Simulation summary

Measurements on GeTe (Fm-3m) find a volume of 27.27 Å³/atom (diffraction).
Task: estimate the DFT (PBEsol) result for cubic GeTe.
Answer: V/N 25.8 Å3/atom

Q: What does DFT (PBEsol) give for Sn3CGe2 (I-4m2, tetragonal) (+1.5% uniaxial strain along [110])?
A: The density of electronic states g(E) within roughly 0.2 eV on either side of the Fermi level is 0.167 states/eV per atom, the E_strain is 1.099 meV per atom and the uniaxial stress (+ tensile, − compressive) is 1.065 GPa.

Q: What does SevenNet-l3i5 (machine-learned potential) give for AlGaInAs3 (P3m1, trigonal)?
A: The bulk modulus is 57 GPa.

Task: estimate the DFT (r2SCAN) result for Ni2GeSi (P21) (+0.5% biaxial strain in the (001) plane).
Answer: density of electronic states g(E) within roughly 0.2 eV on either side of the Fermi level 0.333 states/eV per atom, E_strain 0.283 meV per atom and average in-plane stress (σ_xx + σ_yy)/2 (tensile > 0) 0.757 GPa

Task: estimate the rev-vdW-DF2 result for alpha-Bi2SeO5 (-3% biaxial strain in the (100) plane).
Answer: directional harmonic mean hole mass ⟨1/m_h*⟩⁻¹ 1.540 m_e, E_strain 11.12 meV per atom and average in-plane stress (σ_xx + σ_yy)/2 (tensile > 0) -3.558 GPa

Task: estimate the rev-vdW-DF2 result for TlI-type SnS (-1.6% uniaxial strain along [001]).
Answer: d_max from S to its first coordination shell 2.896 Å and mean ε_trans 0.487 %

Q: What does DFT (PBEsol) give for Ag2CeYSe4 (C2/m) (on the lattice of Na2CeYSe4)?
A: The average nearest-neighbor distance is 2.695 Å and the average nearest-neighbor distance at the 6-coordinate Ag site is 3.070 Å.

As measured, AlRu (Pm-3m) has a volume of 13.39 Å³/atom (diffraction).
Task: estimate the BLYP result for CsCl-type AlRu.
Answer: V/N 14.1 Å3/atom

Task: estimate the DFT (r2SCAN) result for Sn2Si4C5Ge (P3m1, trigonal) (+1.2% biaxial strain in the (10-10) plane).
Answer: V/N 14.0 Å3/atom

Q: What does AM05 give for 3R-NbSe2 (R3m) (-4.5% biaxial strain in the (0001) plane, other dimensions held)?
A: The density of electronic states g(E) within roughly 0.2 eV on either side of the Fermi level is 0.815 states/eV per atom and the ⟨v_F⟩ is 2.612 10⁵ m/s.

Task: estimate the revPBE result for SnSi2Ge3 (C2221, orthorhombic).
Answer: ΔE vs. C222 order -11.35 meV per atom

Experimentally, NaNbO3 (rhombic, Pbcm) has a formation enthalpy of -1325 kJ/mol (298 K).
Q: What does DFT (PBEsol) give for NaNbO3 (R3m)?
A: The ΔE_f is -2.55 eV/atom.